Calculated properties

Hf2Zr2TiSe10 in R3m; MACE-MPA-0 (machine-learned potential); volume: 21.6 Å³ per atom
tetragonal copper niobium selenide in I-42m; hybrid DFT (HSE06); computed band gap: 0.93 eV [measured: Cu3NbSe4 (P-43m): band gap = 2.17 eV (powder, diffuse reflectance edge)]
tetragonal La2ZrO2 in I4/mmm; hybrid DFT (HSE06); bulk modulus: 46 GPa
rock salt tin selenide; DFT (r2SCAN); energy relative to the I4/mmm structure: -16.52 meV/atom
rhombohedral AlB4Sb3As2 in R3m; SCAN; volume: 18.1 Å³ per atom
tetragonal strontium zirconate, pressure: 3 GPa; DFT (r2SCAN); mean electron effective mass: 0.69 electron masses
antiperovskite Sc3TlC; PET-OMat-S (machine-learned potential); longitudinal speed of sound in a polycrystal: 5.716 km/s; transverse speed of sound in a polycrystal: 3.615 km/s; elastic Debye temperature: 444.4 K
trigonal WPtS3Se in P3m1; hybrid DFT (HSE06); computed band gap: 0.00 eV
WCuNi6 in P4/mmm; DFT-PBEsol; density of states within about 0.2 eV of the Fermi level: 0.771 states/eV per atom
ZnGeO3 in R32; rMS-RPBEl; volume: 10.1 Å³ per atom
orthorhombic TaW3Mo4Ru4Pt4 in Immm, biaxially strained by -4.5% in the (001) plane; hybrid DFT (HSE06); density of states within about 0.4 eV of the Fermi level: 0.506 states/eV per atom; energy relative to the unstrained cell: 116.9 meV/atom; mean in-plane stress, positive in tension: -30.01 GPa
orthorhombic PbCd2SnSe4 in Pmmm; hybrid DFT (HSE06); computed band gap: 0.00 eV
monoclinic Mn3Pt5 in P2/m; PET-OMat-S (machine-learned potential); volume: 15.1 Å³ per atom
Co6HfTaTiSi6 in Fmm2; DFT (r2SCAN); density of states within about 0.4 eV of the Fermi level: 0.483 states/eV per atom
rhombohedral ordered Ga0.625Al0.375As in R3m, uniaxially strained by +1% along [11-20], zero transverse strain; DFT (r2SCAN); mean electron effective mass: 0.08 electron masses
orthorhombic Sc5AsTe4 in Immm; DFT-PBEsol (remark: without LO-TO splitting); highest zone-center phonon frequency: 265 cm⁻¹